First-principles data

ordered Cd0.4Hg0.2Zn0.4Te (space group R3m, no. 160), R3m ordering, 20% unlike pairs by PET-OMat-S (machine-learned potential) -> cell volume per atom 33.7 Å³ per atom
C3H5Br5NNb (space group Pna21) by HSE06+D3(BJ) -> cell volume per atom 19.1 Å³ per atom
CuSO4 (copper sulphate) (space group I-4, no. 82) by PBEsol -> cell volume per atom 13.0 Å³ per atom [experiment: CuSO4 (Pnma): volume = 11.36 Å³/atom (diffraction)]
ordered Mg0.5Zn0.25Cd0.25O (space group C2/m, no. 12) by PBEsol -> cell volume per atom 10.4 Å³ per atom
C8H26Al2N4 (space group P-1, no. 2), at p = 3 GPa by r²SCAN+D3(BJ) -> cell volume per atom 6.9 Å³ per atom
Ca2LaNbO6 (space group C2/m, no. 12) by r2SCAN -> cell volume per atom 14.3 Å³ per atom
KCuF6 (space group R-3, no. 148) by HSE06 (remark: doubtful: two programs disagree under PBEsol) -> cell volume per atom 14.8 Å³ per atom
TiNi3Ge2 (space group P6_3/mmc, no. 194), ε_[0001] = -1.6%, uniaxial by PBEsol -> cell volume per atom 12.3 Å³ per atom
PtTl2F6 (space group P-3m1, no. 164) by LDA -> cell volume per atom 14.7 Å³ per atom
ordered K0.75Na0.25NbO3 (space group Im-3m, no. 229), under biaxial strain of -1.2% in the (111) plane by PET-OMat-S (machine-learned potential) -> cell volume per atom 13.0 Å³ per atom
NbCu2 (space group I4/mmm, no. 139) by r2SCAN -> cell volume per atom 13.7 Å³ per atom
BaSr2GaO4F (space group I4/mcm, no. 140) by SevenNet-l3i5+D3(BJ) (machine-learned potential) -> cell volume per atom 15.3 Å³ per atom
Pt7Ni (space group Fm-3m, no. 225), ε_[111] = -1%, uniaxial by HSE06 (remark: doubtful) -> cell volume per atom 14.8 Å³ per atom
ordered Mg0.2Zn0.8Se0.8Te0.2 (space group R3m, no. 160) by MACE-MPA-0+D3(BJ) (machine-learned potential) -> cell volume per atom 24.6 Å³ per atom
WSn3S2Se6 (space group P3m1) by r²SCAN+rVV10 -> cell volume per atom 24.2 Å³ per atom
V2InC (space group P6_3/mmc, no. 194) by r2SCAN -> cell volume per atom 13.3 Å³ per atom
Cu6Hf2TaAs6 (space group P-31m, no. 162), under biaxial strain of +3% in the (11-20) plane by r2SCAN -> cell volume per atom 17.2 Å³ per atom
Ti5Mo4 (space group P-3m1, no. 164), under biaxial strain of +1.2% in the (10-10) plane by PET-OMat-S (machine-learned potential) -> cell volume per atom 16.2 Å³ per atom
LiYbAg2P2 (space group P-3m1, no. 164) by PBEsol -> cell volume per atom 16.7 Å³ per atom
Sc2InO (space group R-3m, no. 166), at p = 4.5 GPa by PBEsol -> cell volume per atom 15.8 Å³ per atom
MgLi2SiS4 (space group I-42m, no. 121) by PET-OMat-S (machine-learned potential) -> cell volume per atom 20.3 Å³ per atom
Cs2TeO3 (caesium tellurite) (space group P321, no. 150) by PET-OMAD-S (machine-learned potential) -> cell volume per atom 26.3 Å³ per atom
PbSiAs2 (space group I-42d) by PET-MAD-S 1.6 (machine-learned potential) -> cell volume per atom 25.5 Å³ per atom
Cu2AsCl (space group P3m1, no. 156), at p = 1.5 GPa by PBEsol+D3(BJ) -> cell volume per atom 15.4 Å³ per atom